Calculated properties

AgPbF4 (I4/mcm) by DFT (r2SCAN) -> rigidity modulus 20.2 GPa, elastic modulus (E) 55.1 GPa, negative ratio of transverse to axial strain 0.36, calculated density 6.83 g/cm^3, hydrostatic bulk modulus 66.1 GPa, universal elastic anisotropy (A$_{U}$) 0.14
tetragonal Pt$_{7}$InGe$_{2}$ (I4/mmm) by DFT (r2SCAN) -> rigidity modulus 57.4 GPa, elastic modulus (E) 158 GPa, negative ratio of transverse to axial strain 0.37, calculated density 16.5 g/cm^3, hydrostatic bulk modulus 208 GPa, universal elastic anisotropy (A$_{U}$) 0.42
tetragonal LiFeP (P4/nmm) by DFT (r2SCAN) -> rigidity modulus 44.2 GPa, elastic modulus (E) 103 GPa, negative ratio of transverse to axial strain 0.17, calculated density 3.71 g/cm^3, hydrostatic bulk modulus 51.8 GPa, universal elastic anisotropy (A$_{U}$) 0.42
monoclinic YZn$_{11}$Ge (C2/m) by DFT (r2SCAN) -> rigidity modulus 42.8 GPa, elastic modulus (E) 110 GPa, negative ratio of transverse to axial strain 0.29, calculated density 7.23 g/cm^3, hydrostatic bulk modulus 85.7 GPa, universal elastic anisotropy (A$_{U}$) 0.43
hexagonal Mg$_{2}$AuAl$_{3}$ (P6$_{3}$/mmc) by DFT (r2SCAN) -> rigidity modulus 44.7 GPa, elastic modulus (E) 114 GPa, negative ratio of transverse to axial strain 0.28, calculated density 5.11 g/cm^3, hydrostatic bulk modulus 86.5 GPa, universal elastic anisotropy (A$_{U}$) 0.13
orthorhombic Sr$_{2}$CuAl$_{2}$ (Immm) by DFT (r2SCAN) -> rigidity modulus 23.3 GPa, elastic modulus (E) 57.6 GPa, negative ratio of transverse to axial strain 0.24, calculated density 3.71 g/cm^3, hydrostatic bulk modulus 35.5 GPa, universal elastic anisotropy (A$_{U}$) 1.1
hexagonal CsHg(NO$_{3}$)Cl$_{2}$ (P6$_{3}$/mmc) by DFT (r2SCAN) -> rigidity modulus 6.3 GPa, elastic modulus (E) 16.6 GPa, negative ratio of transverse to axial strain 0.32, calculated density 4.42 g/cm^3, hydrostatic bulk modulus 13.4 GPa, universal elastic anisotropy (A$_{U}$) 0.84
tetragonal ScMg$_{4}$Au$_{5}$ (P4/mmm) by DFT (r2SCAN) -> rigidity modulus 37.3 GPa, elastic modulus (E) 98.8 GPa, negative ratio of transverse to axial strain 0.33, calculated density 10.5 g/cm^3, hydrostatic bulk modulus 94.2 GPa, universal elastic anisotropy (A$_{U}$) 1.2
orthorhombic Sc$_{3}$HfSb$_{4}$ (Cmmm) by r2SCAN+rVV10 -> rigidity modulus 46.9 GPa, elastic modulus (E) 118 GPa, negative ratio of transverse to axial strain 0.26, calculated density 6.71 g/cm^3, hydrostatic bulk modulus 80.2 GPa, universal elastic anisotropy (A$_{U}$) 1.2
orthorhombic Y$_{3}$Cu$_{3}$Al$_{8}$ (Immm) by DFT (r2SCAN) -> rigidity modulus 59.0 GPa, elastic modulus (E) 145 GPa, negative ratio of transverse to axial strain 0.23, calculated density 4.42 g/cm^3, hydrostatic bulk modulus 87.6 GPa, universal elastic anisotropy (A$_{U}$) 0.49
orthorhombic InSiP$_{3}$ (Pnma) by DFT (r2SCAN) -> rigidity modulus 46.9 GPa, elastic modulus (E) 117 GPa, negative ratio of transverse to axial strain 0.24, calculated density 3.82 g/cm^3, hydrostatic bulk modulus 73.5 GPa, universal elastic anisotropy (A$_{U}$) 0.31
Ca4AlSi3 (Pmm2) by DFT (r2SCAN) -> rigidity modulus 39.2 GPa, elastic modulus (E) 93.6 GPa, negative ratio of transverse to axial strain 0.20, calculated density 2.27 g/cm^3, hydrostatic bulk modulus 51.1 GPa, universal elastic anisotropy (A$_{U}$) 0.10
Ni5B16 (Pmma) by DFT (r2SCAN) -> rigidity modulus 164 GPa, elastic modulus (E) 404 GPa, negative ratio of transverse to axial strain 0.23, calculated density 5.03 g/cm^3, hydrostatic bulk modulus 253 GPa, universal elastic anisotropy (A$_{U}$) 0.03
TaVIr2 (P4/mmm) by DFT (r2SCAN) -> rigidity modulus 134 GPa, elastic modulus (E) 349 GPa, negative ratio of transverse to axial strain 0.30, calculated density 17.3 g/cm^3, hydrostatic bulk modulus 291 GPa, universal elastic anisotropy (A$_{U}$) 0.45
orthorhombic Ta$_{2}$NbSb (Ama2) by DFT (r2SCAN) -> rigidity modulus 91.8 GPa, elastic modulus (E) 238 GPa, negative ratio of transverse to axial strain 0.30, calculated density 13.1 g/cm^3, hydrostatic bulk modulus 193 GPa, universal elastic anisotropy (A$_{U}$) 0.45
β-FeB (Pnma) by DFT (r2SCAN) -> rigidity modulus 164 GPa, elastic modulus (E) 401 GPa, negative ratio of transverse to axial strain 0.22, calculated density 6.81 g/cm^3, hydrostatic bulk modulus 236 GPa, universal elastic anisotropy (A$_{U}$) 0.21; vs experiment: Young's modulus 588.4 GPa (orthorhombic), Poisson's ratio 0.15, density 6.75 g/cm³, bulk modulus 248 GPa (powder, X-ray diffraction in a diamond anvil cell to 24 GPa)